DFT results

Ta$_{2}$NbN$_{3}$ in P$\bar{6}$2m, ε$_{biax}$ = -0.5% in the (0001) plane; GGA-PBE; strain normal to the (0001) plane 0.176 %
LuVO$_{3}$ in Pm$\bar{3}$m; SCAN; density of states within about 0.2 eV of the Fermi level 0.579 states/eV per atom
SnSi$_{3}$ in P$\bar{4}$m2, +2.4% [001]/[100] shear strain; MACE-MPA-0 (machine-learned potential); energy relative to the unstrained cell 1.600 meV/atom; shear stress 0.897 GPa
CoO in I-4m2, +1.2% shear strain between [110] and [001]; rigid-ion Morse (force field) (remark: doubtful); energy relative to the unstrained cell 0.333 meV/atom; shear stress 0.740 GPa
Sb$_{2}$Se$_{3}$, ultrathin sheet; LDA; mean electron mass 0.12 m_e
Ba2CuTe3 in P-6, at 8 GPa; GGA-PBEsol; volume 33.8 Å³/atom
NbMo$_{3}$As$_{4}$ in Pm, ε$_{biax}$ = +1% in the (001) plane; PET-MAD-S 1.6 (machine-learned potential); energy relative to the unstrained cell 1.868 meV/atom; mean in-plane stress, positive in tension 1.786 GPa
Sc2InGaN4 in P21/m, -1.6% biaxial strain in the (001) plane; PBE0; computed band gap 3.24 eV
Ge$_{3}$Si$_{5}$ in Pm; GFN1-xTB (tight binding); volume 22.9 Å³/atom
Bi$_{7}$AsTe$_{4}$ in P3m1; r2SCAN+rVV10; density of states within about 0.4 eV of the Fermi level 0.443 states/eV per atom
SiGe in F-43m, on the lattice of SiSn; LDA (remark: without LO-TO splitting); top optical phonon 323 cm-1; vs experiment: Si0.5Ge0.5 (diamond-type random alloy, Fd-3m): highest zone-centre phonon 490 cm⁻¹ (film, 300 K, Raman scattering)
TaReS$_{4}$ in P$\bar{6}$m2; GGA-PBE; density of states within about 0.2 eV of the Fermi level 0.730 states/eV per atom